KFeO₂ (potassium ferrite) (P2₁2₁2₁, orthorhombic) by r2SCAN+U → volume 15.6 Å³ per atom; vs observed: KFeO2 (Pbca): volume 15.55 Å³/atom (diffraction)
MnCo₃ (P6₃/mmc, hexagonal) by r2SCAN meta-GGA → formation energy 0.08 eV per atom